DFT results

- TlBa2RuO6 [No. 12]: DFT (r2SCAN) degree of spin polarisation of a current flowing in the best direction 0.0 %, maximum altermagnetic splitting ΔE_max 0.00 eV, average altermagnetic spin splitting 0.000 eV
- Na2GaAlS4 [Pc]: DFT-PBE cell volume per atom 23.8 A^3/atom
- Ta4BeB7 [P-6m2]: DFT (r2SCAN) formation enthalpy -0.71 eV/atom
- Na3SiO4 [No. 1]: a learned potential, on a structure that the potential relaxed and DFT didn't mean atomic volume of the structure optimised with a machine-learned potential and not with DFT 12.17 A^3/atom, MLIP formation energy (MLIP-relaxed structure, no DFT relaxation) -2.281 eV/atom, energy relative to competing phases from a machine-learning potential, on a geometry optimized with the potential but not with DFT 65 meV per atom
- Cs2PoF6 [No. 164]: hybrid DFT (HSE06) magnetic moment per atom 0.00 μB per atom
- Na2IrO4 [No. 55]: r²SCAN+rVV10 (remark: the magnetic order is undecided) magnetic moment per atom 0.14 μB per atom
- beryllium metaphosphate (BeP2O6) [No. 121]: DFT (r2SCAN) cell volume per atom 15.4 A^3/atom [experimental value: BeP2O6 (P21/c): volume 11.51 Å³/atom (diffraction)]
- cobalt gallate (CoGa2O4) [No. 74]: r²SCAN+U+rVV10 magnetic moment per atom 0.00 μB per atom